Simulation summary

## Fe7C3 (space group Pnma)
MS2 results
volume: 9 Å³ per atom
measured: volume = 9.31 Å³/atom (diffraction)

## BaNd2CuO5 (space group P4/mbm)
HSEsol results
remark: of the electrons alone, at long wavelengths
refractive index: 2.12
birefringence: 0.0244

## 7M-Ta2Ca2O7
r²SCAN+rVV10 results
volume: 13 Å³ per atom
measured: Ta2Ca2O7 (Fd-3m): volume = 12.67 Å³/atom (diffraction)

## tetragonal YLiF4 (space group I41/a)
DFT-PBE results
remark: without LO-TO splitting
highest zone-center phonon frequency: 429 cm⁻¹
measured: highest zone-centre phonon = 447 cm⁻¹ (Raman)

## hexagonal Lu5Si3 (space group P63/mcm)
DFT-r2SCAN results
volume: 22 Å³ per atom
measured: volume = 22.35 Å³/atom (diffraction)

## MnWO4 (space group P2/c)
PBE+D3 results
remark: D3 may have made this false; the highest of several in any direction
LO phonon at Γ: 791 cm⁻¹

## tetragonal Fe2B (space group I4/mcm)
B3LYP results
net magnetic moment: 1.6 μB per atom
measured: saturation moment per atom = 1.27 μB (extrapolated to 0 K)

## hexagonal Ti5Ge3 (space group P63/mcm)
DFT-r2SCAN results
volume: 16 Å³ per atom
measured: volume = 16.06 Å³/atom (diffraction)

## Li2In2SiS6 (space group Cc)
HSE06+D3 results
volume: 21 Å³ per atom
measured: volume = 21.87 Å³/atom (296 K, diffraction)

## LaIr2 (space group Fd-3m)
r²SCAN+D3 results
lattice constant a: 7.667 Å
measured: a = 7.694 Å (single crystal, single-crystal X-ray diffraction)

## B2 AgMg
LAK results
formation energy: -0.1 eV per atom
measured: formation enthalpy = -9.2 kcal/mol (298 K)

## monoclinic Pt3Ta (space group P21/m)
DFT-r2SCAN results
cohesive energy: 7.02 eV per atom

## 1T-ZrSe2 (space group P-3m1)
PBE+D3 results
lattice constant a: 3.736 Å
lattice constant c: 6.036 Å
measured: a = 3.79, c = 6.18 Å (CdI2 type)

## cubic Cr (space group Im-3m)
DFT-PBEsol results
net magnetic moment: 0.0 μB per atom

## monoclinic CrF2 (space group P21/c)
OFR2 results
volume: 13 Å³ per atom
measured: volume = 12.96 Å³/atom (diffraction)

## orthorhombic Ga2Ru (space group Fddd)
DFT-PBEsol results
formation energy: -0.4 eV per atom
measured: formation enthalpy = -123 kJ/mol, or -0.425 eV per atom (give or take 0.017, by direct synthesis calorimetry)

## RbTiO(AsO4) (space group Pna21)
DFT-r2SCAN results
electronic permittivity: 3.57

## monoclinic Cu4KAsS4 (space group P21), structure from r2SCAN relaxation
HISS results
calculated band gap: 2.6 eV

## Nd10OSe14 (space group I41/acd)
RPBE results
formation energy: -1.9 eV per atom

## heazlewoodite (Ni3S2)
DFT-PBEsol results
lattice constant a: 5.641 Å
lattice constant c: 6.995 Å
measured: a = 5.746, c = 7.134 Å (heazelwoodite, rhombohedral)

## rutile-type ZnF2
r²SCANh results
remark: of the electrons alone, at long wavelengths
refractive index: 1.53
birefringence: 0.0311
measured: refractive index = 1.497 (rutile, single crystal)

## monoclinic EuKGeS4 (space group P21)
DFT-r2SCAN results
calculated band gap: 0.0 eV
measured: band gap = 1.71 eV

## FeB-type PtY
DFT-PBEsol results
lattice constant a: 6.955 Å
lattice constant c: 5.502 Å

## CaCl2-type CaBr2 (space group Pnnm)
r²SCAN+D4 results
lattice constant a: 6.531 Å
lattice constant b: 6.909 Å
lattice constant c: 4.315 Å
measured: a = 6.584, b = 6.871, c = 4.342 Å (diffraction, on the paper's own axes)

## A-type Pr2O3 (space group P-3m1)
HSE06+D3 results
lattice constant a: 3.859 Å
lattice constant c: 5.984 Å
measured: a = 3.86, c = 6.018 Å (La2O3 type)

## corundum-type Cr2O3
optB88-vdW results
formation energy: -2.2 eV per atom
measured: formation enthalpy = -1128.4 kJ/mol, or -2.339 eV/atom (hexagonal, 298 K)

## orthorhombic FeOCl (space group Pmmn)
r²SCAN+rVV10, Reuss's bound, as under hydrostatic pressure results
bulk modulus: 31 GPa
measured: bulk modulus = 45 GPa (FeOCl type, 6 K, XRD equation of state)

## FeLaO3 perovskite (space group Pnma), structure optimized with r2SCAN+U
PBEsol with its own U and V results
spin moment of Fe: 3.88 μB
measured: ordered moment = 4.6 μB (orthorhombic perovskite, for Fe)

## PrScO3 (space group Pnma)
vdW-DF2 results
formation energy: -3.8 eV per atom

## monoclinic Cu3KS2 (space group C2/m)
B3LYP results
remark: it relaxed far from the starting structure
calculated least direct gap: 2.10 eV
measured: band gap = 1.46 eV (powder, UV-vis absorption)

## monoclinic CrS (space group C2/c)
DFT-r2SCAN results
lattice constant a: 3.816 Å
lattice constant b: 5.890 Å
lattice constant c: 6.060 Å
cell angle β: 101.03 degrees

## orthorhombic Bi2Ca (space group Cmcm)
DFT-PBEsol results
formation energy: -0.6 eV per atom